TaFeCoSi [No. 216] by PBEsol+DMFT => theoretical band gap 0.0 eV
BaLaSi2 [No. 63] by r2SCAN+D3(BJ) => theoretical band gap 0.0 eV
MgZn2SSe2 [No. 119] by N12-SX => theoretical band gap 3.2 eV
ordered CdGa0.5Al0.5 [No. 12] by r2SCAN+SOC => theoretical band gap 0.0 eV
BeMgGe2As4 [No. 121] by PBEsol => theoretical band gap 0.0 eV
Nb [Fddd] by optB88-vdW => theoretical band gap 0.0 eV [experiment: Nb (phase not stated): band gap 0 eV (a metal, no gap)]
ordered In0.5Ga0.25Al0.25Sb0.5P0.5 [No. 1] by LC-ωPBE => theoretical band gap 5.6 eV
ordered Mg0.4Cd0.4Zn0.2Se [No. 44] by LDA => theoretical band gap 1.1 eV
trirutile-type MgBi2O6 by HSE06 => theoretical band gap 1.2 eV [experiment: band gap 1.8 eV (powder, optical band gap)]
ordered PbSe0.25Te0.75 [No. 65] by QSGW => theoretical band gap 0.7 eV
MgHf2Ir3 [No. 123], on the lattice of MgNb2Ir3 by HSE06 => theoretical band gap 0.0 eV
SrSiAs2 [No. 122] by HSE06 => theoretical band gap 1.5 eV
LaMg2As2 [C2/m] by PBEsol => theoretical band gap 0.0 eV
SrNi2Si2 [No. 139], -3.6% biaxial strain in the (001) plane by optB88-vdW => theoretical band gap 0.0 eV
HgAl4As4Se [No. 160], on the lattice of HgGa4As4Se by SCAN+rVV10 => theoretical band gap 1.4 eV
ordered CuIn0.5Ga0.5SeS [No. 42], -1.5% uniaxial strain along [010] by B1WC => theoretical band gap 1.0 eV [experiment: CuIn0.5Ga0.5SeS (alloy, I-42d): band gap 1.56 eV (nanostructure, 295 K, optical absorption)]